mBJ run on BiAlCdTe (R3m, No. 160) finished: electron band mass = 0.05 m0
HSE run on BaPbSO6 (P312), on the lattice of RaPbSO6 finished: computed E_gap = 3.05 eV
r2SCAN+rVV10 run on PdTi2Te3Se3 (R3, No. 146), same cell size and shape as PdPt2Te3Se3 finished: average DOS within approximately ±0.2 eV of the Fermi level = 0.571 states/eV per atom
r²SCAN run on Sn6PtPdSr2 (Amm2, No. 38) finished: average bond length from Pt to its 5 closest atoms = 2.664 Å
WC run on Zn5HgS3Se3 (P3m1, No. 156) finished: lowest zone-center optical phonon frequency (negative if imaginary) = 22.54 cm-1
GGA-PBEsol run on TiYP2 (R-3m, No. 166) finished: θD^el = 498.9 K
GW (G0W0 from r2SCAN) run on ordered Mg0.2Zn0.8O (I4/mmm, No. 139), +1.5% (100) biaxial strain, out-of-plane dimension fixed finished: computed min. direct gap = 3.796 eV [expt.: Mg0.2Zn0.8O (alloy, Fm-3m): smallest direct gap = 4.73 eV (film, abstract says band gap)]
vdW-DF-cx run on CoPt2Ni (P4/mmm, No. 123) (remark: doubtful: it includes the strain energy of another functional's geometry) finished: ΔE_mix vs. Pm-3m Ni3Co and Pm-3m Pt3Co = -44.20 meV/atom